Computed values

Q: What does optPBE-vdW give for MgNiSc (I4mm, tetragonal)?
A: The density of states within about 0.2 eV of the Fermi level is 0.620 states/eV per atom, the mean Fermi velocity is 4.271 10⁵ m/s, the shear modulus (Hill average) is 32.44 GPa, the Young's modulus (Hill average) is 82.99 GPa, the elastic constant C11 is 112.4 GPa and the elastic constant C12 is 40.08 GPa.

Task: estimate the PET-OMAD-S (machine-learned potential) result for Al2C3GaZr6 (C2/m, monoclinic) (-3% biaxial strain in the (001) plane).
Answer: lowest optical phonon at the zone centre (negative if imaginary) 102.2 cm⁻¹

Q: What does GGA-PBEsol give for As4B4InN (R3m, rhombohedral)?
A: The energy of formation is -0.06 eV/atom.

Task: estimate the GGA-PBEsol result for CHf2Mg (R-3m, rhombohedral).
Answer: lowest optical phonon at the zone centre (negative if imaginary) 124.6 cm⁻¹, resistivity from phonons at 300 K (in the basal plane) 20.98 μΩ cm, resistivity from phonons at 300 K (along c) 43.50 μΩ cm, electron-phonon coupling constant λ 0.289 and electrons' mean free path at 300 K 9.406 nm

Q: What does r²SCAN+D3(BJ) give for Ga2In2Se3Te (Cm, monoclinic)?
A: The mean electron mass is 0.13 m_e.

Q: What does HSE06 give for AlGa2N2P (Imm2, orthorhombic)?
A: The calculated band gap is 1.08 eV.

Q: What does r²SCAN give for Na2Pt (Fm-3m, cubic)?
A: The volume is 25.2 Å³/atom.

Q: What does LDA give for Mo5Ta3 (P4mm, tetragonal) (remark: doubtful: it includes the strain energy of another functional's geometry)?
A: The energy of formation is -0.11 eV/atom.

Q: What does r²SCAN give for Br3ClCsCu2Tl (P1, triclinic)?
A: The mean distance from Br to its nearest neighbour is 2.256 Å.

Q: What does BEEF-vdW give for BrCa4ClH6 (C2/m, monoclinic)?
A: The hole mass (harmonic mean over directions) is 0.313 m_e, the shear modulus (Hill average) is 23.84 GPa, the Young's modulus (Hill average) is 59.55 GPa, the highest zone-centre vibration of the computed cell is 1124 cm⁻¹, the Poisson's ratio (Hill average) is 0.249 and the longitudinal speed of sound in a polycrystal is 5.272 km/s.

Task: estimate the r²SCAN result for As2Ga5N2Sb (R3m, rhombohedral) (remark: without LO-TO splitting).
Answer: top optical phonon 632 cm-1

Q: What does HSE06 give for CrCuTa2 (Fm-3m, cubic)?
A: The volume is 14.9 Å³/atom.

Task: estimate the LDA result for GaIr4MgZn2 (P4/mmm, tetragonal) (remark: doubtful: it includes the strain energy of another functional's geometry).
Answer: energy of formation -0.26 eV/atom

Task: estimate the r²SCAN result for GaMnTi (I4mm, tetragonal).
Answer: shear modulus (Hill average) 91.80 GPa, Young's modulus (Hill average) 233.4 GPa, elastic constant C11 288.2 GPa, elastic constant C12 112.6 GPa and elastic constant C13 126.8 GPa

Task: estimate the PET-OMAD-S (machine-learned potential) result for β1-AlCu3.
Answer: energy of formation -0.18 eV/atom
Experiment gives AlCu3 (phase not stated) a formation enthalpy of -16.8 kcal/mol (298 K).

Task: estimate the HSE06 result for CoPt3Al4 (R3) (at 1.5 GPa).
Answer: calculated band gap 0.00 eV

Task: estimate the rVV10 result for CaGe3S4 (Pm, monoclinic) (+1.2% biaxial strain in the (010) plane) (remark: without LO-TO splitting).
Answer: top optical phonon 261 cm-1

Task: estimate the RS-DDH result for Al2Ga2P3Sb (R3m, rhombohedral) (+2.25% shear strain between [0001] and [1-100]).
Answer: calculated smallest direct gap 0.748 eV

Q: What does MACE-MPA-0 (machine-learned potential) give for BaSi2 (P6/mmm, hexagonal) (+0.5% uniaxial strain along [11-20])?
A: The volume is 25.7 Å³/atom.
In experiments on unstrained BaSi2 (P6/mmm), the volume is 26.87 Å³/atom (diffraction).

Q: What does B3LYP give for MgZn5O6 (P-3m1) (-0.5% uniaxial strain along [0001])?
A: The calculated band gap is 3.54 eV.

Q: What does GGA-PBEsol give for Cd3MgSeTe3 (Pmm2, orthorhombic)?
A: The hole mass (harmonic mean over directions) is 0.211 m_e, the shear modulus (Hill average) is 13.62 GPa, the Young's modulus (Hill average) is 36.89 GPa, the Poisson's ratio (Hill average) is 0.354 and the longitudinal speed of sound in a polycrystal is 3.377 km/s.

Q: What does GGA-PBEsol give for Cs2Cd2SPo2 (C2/m)?
A: The hole mass (harmonic mean over directions) is 0.339 m_e, the shear modulus (Hill average) is 8.15 GPa, the Young's modulus (Hill average) is 20.92 GPa, the Poisson's ratio (Hill average) is 0.283 and the longitudinal speed of sound in a polycrystal is 2.144 km/s.

Q: What does r²SCAN give for GaSb?
A: The lattice constant a is 6.132 Å, the density is 5.517 g/cm³, the mean distance to the nearest neighbour is 2.655 Å, the shortest distance from Ga to its first shell of neighbours is 2.655 Å and the longest distance from Ga to its first shell of neighbours is 2.655 Å.
When GaSb (F-43m) is measured, a = 6.12 Å (zincblende, 293 K) and the density is 5.619 g/cm³ (single crystal, 293 K).

Task: estimate the HSE06 result for CaS2Sr (R-3m, rhombohedral).
Answer: calculated band gap 3.41 eV